Simulation summary

When the La2AsBi (11-20) surface (R-3m) (8.9 Å thick) is calculated with r2SCAN+SOC, the conduction band minimum below the vacuum level is 3.28 eV. We ran MACE-MPA-0 (machine-learned potential) on La4PdRh3 (Cm) and found that its formation enthalpy is -0.79 eV atom⁻¹. We ran DFT-r2SCAN on the NdSbTe (001) surface (P4/nmm) (9.2 Å thick) (remark: doubtful) and found that its DOS within ~0.2 eV of E_F is 0.175 states/eV per atom and its spin polarization P close to the Fermi level is 32.58 %. When a neutral O monovacancy (next to 1 Al and 1 Si) in langasite-type Ca3Al3Si2TaO14 (46 atoms per supercell, pure elements as reference) is calculated with DFT-PBEsol, the defect formation enthalpy ΔH_f is 5.79 eV. We ran DFT-r2SCAN on MgCuAs (P3m1) and found that its atomic volume is 18.4 Å³/atom. In the lab, MgCuAs (P4/nmm) shows a volume of 16.31 Å³/atom (diffraction). We ran DFT (LDA) on S-site Cl (site 7 of 10) in Ta3S5 (P1) (1/20 substitution) (remark: doubtful: it includes the strain energy of another functional's geometry) and found that its substitutional energy is 0.32 eV. When the TaMo2C (11-20) surface (P63/mmc) (4.5 Å thick) is calculated with DFT-HSE06, the E_vac − E_F is 3.90 eV. We ran DFT-r2SCAN on EuGa2Al2 (I4/mmm) and found that its atomic volume is 19.9 Å³/atom. When the ordered Cd0.5Hg0.5Te (001) surface (Pnma) (12.1 Å thick) is calculated with DFT-HSE06, the conduction band minimum below the vacuum level is 3.60 eV. When the Ba3Sr4 (101) surface (I4/mmm) (9.5 Å thick) is calculated with DFT-HSE06 (remark: doubtful: it includes the strain energy of another functional's geometry), the γ_surf is 0.34 J/m^2. When the AuAl8 (001) surface (I4/mmm) (6.0 Å thick) is calculated with DFT-HSE06 (remark: doubtful), the DOS within ~0.2 eV of E_F is 0.229 states/eV per atom. When ordered Mg0.5Cd0.5I2 (P2/m) is calculated with HSE06+D3, the length of lattice vector a is 7.314 Å, the b is 4.213 Å, the unit cell dimension c is 7.511 Å, the density ρ is 4.890 g/cc, the mean NN distance is 2.938 Å and the interaxial angle β in the conventional cell is 109.0 deg. We ran DFT-r2SCAN on Mg6ZnAl (C2/m) and found that its length of lattice vector a is 6.123 Å, its b is 6.105 Å and its unit cell dimension c is 9.187 Å. When the Nb2Co3Sn (10-10) surface (P63/mmc) (4.3 Å thick) is calculated with DFT (LDA) (remark: doubtful: it includes the strain energy of another functional's geometry), the γ_surf is 3.27 J/m^2. We ran PBEsol+DMFT on the Fe2Ga3 (0001) surface (P-3m1) (4.9 Å thick) and found that its largest screened d-shell local moment in the paramagnetic phase is 1.570 μB, its highest instantaneous on-site magnetic moment of the d electrons is 2.185 μB and its mass enhancement m*/m is 4.147. We ran DFT-PBEsol on Mn-site Mo in TiMnRuAl (F-43m) (1/8 substitution) and found that its substitutional energy is 1.07 eV.